First-principles data

SrCd$_2$Si$_2$ (I4/mmm); PET-OMAD-S (machine-learned potential); G$_H$: 27.18 GPa; VRH Young's modulus: 70.90 GPa; C$_{11}$: 93.77 GPa; C$_{12}$: 33.44 GPa; C$_{13}$: 48.62 GPa; C$_{33}$: 96.57 GPa
Ga$_2$AsN (P$\bar{4}$m2); DFT-PBEsol; G$_H$: 49.30 GPa; VRH Young's modulus: 127.9 GPa; C$_{11}$: 160.4 GPa; C$_{12}$: 76.00 GPa; C$_{13}$: 81.30 GPa; C$_{33}$: 146.4 GPa
Cu$_2$IBr (P$\bar{4}$m2); DFT-PBEsol; G$_H$: 14.66 GPa; VRH Young's modulus: 40.15 GPa; Γ-point frequency of the computational cell's topmost phonon branch: 163.9 cm⁻¹; ΔE$_{mix}$ vs. F$\bar{4}$3m CuBr and F$\bar{4}$3m CuI: 7.660 meV per atom; isotropic Poisson ratio (VRH): 0.369; longitudinal wave speed c$_L$ in a polycrystal: 3.501 km s⁻¹
Cd4Se3S (P-43m); PET-OMAD-S (machine-learned potential); G$_H$: 14.52 GPa; VRH Young's modulus: 39.94 GPa; Γ-point frequency of the computational cell's topmost phonon branch: 251.9 cm⁻¹; ΔE$_{mix}$ vs. F$\bar{4}$3m CdS and F$\bar{4}$3m CdSe: 3.798 meV per atom; isotropic Poisson ratio (VRH): 0.375; longitudinal wave speed c$_L$ in a polycrystal: 3.645 km s⁻¹
AlRh (R$\bar{3}$m); PET-OMAD-S (machine-learned potential); G$_H$: 99.10 GPa; VRH Young's modulus: 253.3 GPa; C$_{11}$: 299.4 GPa; C$_{12}$: 135.8 GPa; C$_{44}$: 112.7 GPa; Γ-point frequency of the computational cell's topmost phonon branch: 313.7 cm⁻¹
Cd$_3$HgS$_4$ (P$\bar{4}$3m); DFT-PBEsol; G$_H$: 16.92 GPa; VRH Young's modulus: 46.50 GPa; Γ-point frequency of the computational cell's topmost phonon branch: 284.1 cm⁻¹; ΔE$_{mix}$ vs. F$\bar{4}$3m HgS and F$\bar{4}$3m CdS: 2.205 meV per atom; isotropic Poisson ratio (VRH): 0.374; longitudinal wave speed c$_L$ in a polycrystal: 3.900 km s⁻¹
BaAgBi (P6$_3$/mmc); PET-OMAD-S (machine-learned potential); G$_H$: 22.60 GPa; VRH Young's modulus: 55.99 GPa; C$_{11}$: 87.31 GPa; C$_{12}$: 28.93 GPa; C$_{13}$: 19.95 GPa; C$_{33}$: 38.60 GPa
cubic Laves phase NaPt$_2$; PET-OMAD-S (machine-learned potential); G$_H$: 74.28 GPa; VRH Young's modulus: 188.9 GPa; C$_{11}$: 214.3 GPa; C$_{12}$: 99.33 GPa; C$_{44}$: 88.18 GPa; isotropic Poisson ratio (VRH): 0.271
NbAs (I41md); DFT-PBEsol; G$_H$: 95.37 GPa; VRH Young's modulus: 242.6 GPa; C$_{11}$: 290.8 GPa; C$_{12}$: 154.8 GPa; C$_{13}$: 122.1 GPa; C$_{33}$: 235.3 GPa
half-Heusler ZrCoAs; PET-OMat-S (machine-learned potential); G$_H$: 83.35 GPa; VRH Young's modulus: 206.8 GPa; C$_{11}$: 254.8 GPa; C$_{12}$: 72.17 GPa; C$_{44}$: 78.44 GPa; isotropic Poisson ratio (VRH): 0.241
half-Heusler HfPtGe (F$\bar{4}$3m), under biaxial strain of +1% in the (110) plane; DFT-PBEsol; G$_H$: 64.12 GPa; VRH Young's modulus: 169.2 GPa; strain energy: 2.745 meV per atom; mean in-plane normal stress in the tension-positive convention: 2.682 GPa; isotropic Poisson ratio (VRH): 0.319
w-boron nitride (P6$_3$mc), +1.5% shear deformation between [1$\bar{1}$00] and [0001]; DFT-PBEsol; G$_H$: 390.6 GPa; VRH Young's modulus: 876.1 GPa; strain energy: 1.380 meV per atom; shear stress τ: 5.011 GPa; isotropic Poisson ratio (VRH): 0.121 [experimental value: BN (hexagonal, P63/mmc): Young's modulus 85.22 GPa (ceramic, 297 K, hot-pressed, 97% BN, parallel to molding pressure); unstrained BN (cubic, F-43m): Poisson's ratio 0.15; unstrained BN (zincblende, F-43m): shear modulus 410 GPa (ceramic, resonance ultrasound spectroscopy with micromechanics correction)]
NaLi3Br4 (Pm-3m); DFT-PBEsol; G$_H$: 16.47 GPa; VRH Young's modulus: 40.94 GPa; Γ-point frequency of the computational cell's topmost phonon branch: 219.5 cm⁻¹; ΔE$_{mix}$ vs. Fm$\bar{3}$m NaBr and Fm$\bar{3}$m LiBr: 27.43 meV per atom; isotropic Poisson ratio (VRH): 0.243; longitudinal wave speed c$_L$ in a polycrystal: 3.728 km s⁻¹
CsNa$_3$Cl$_4$ (Pm$\bar{3}$m); DFT-PBEsol; G$_H$: 9.79 GPa; VRH Young's modulus: 25.23 GPa; Γ-point frequency of the computational cell's topmost phonon branch: 229.6 cm⁻¹; isotropic Poisson ratio (VRH): 0.288; longitudinal wave speed c$_L$ in a polycrystal: 3.680 km s⁻¹; S-wave velocity of the polycrystalline material: 2.007 km s⁻¹
gamma-CuI (F-43m); DFT-PBEsol; G$_H$: 16.57 GPa; VRH Young's modulus: 44.71 GPa; C$_{11}$: 62.00 GPa; C$_{12}$: 42.93 GPa; C$_{44}$: 24.00 GPa; isotropic Poisson ratio (VRH): 0.349 [experimental value: C11 45.1 GPa (sphalerite), C12 30.7 GPa (sphalerite), C44 18.2 GPa (sphalerite)]
K (Im-3m), at 6 GPa; PET-OMAD-S (machine-learned potential); G$_H$: 3.41 GPa; VRH Young's modulus: 9.70 GPa; C$_{11}$: 22.06 GPa; C$_{12}$: 19.60 GPa; C$_{44}$: 6.56 GPa; isotropic Poisson ratio (VRH): 0.421 [experimental value: K (Im-3m) at ambient pressure: C12 3.15 GPa (single crystal, 298 K), Poisson's ratio 0.352; K (bcc, Im-3m) at ambient pressure: shear modulus 1.27 GPa (90 K), Young's modulus 3.6 GPa, C11 3.7 GPa (single crystal, 298 K), C44 1.88 GPa (single crystal, 295 K, adiabatic)]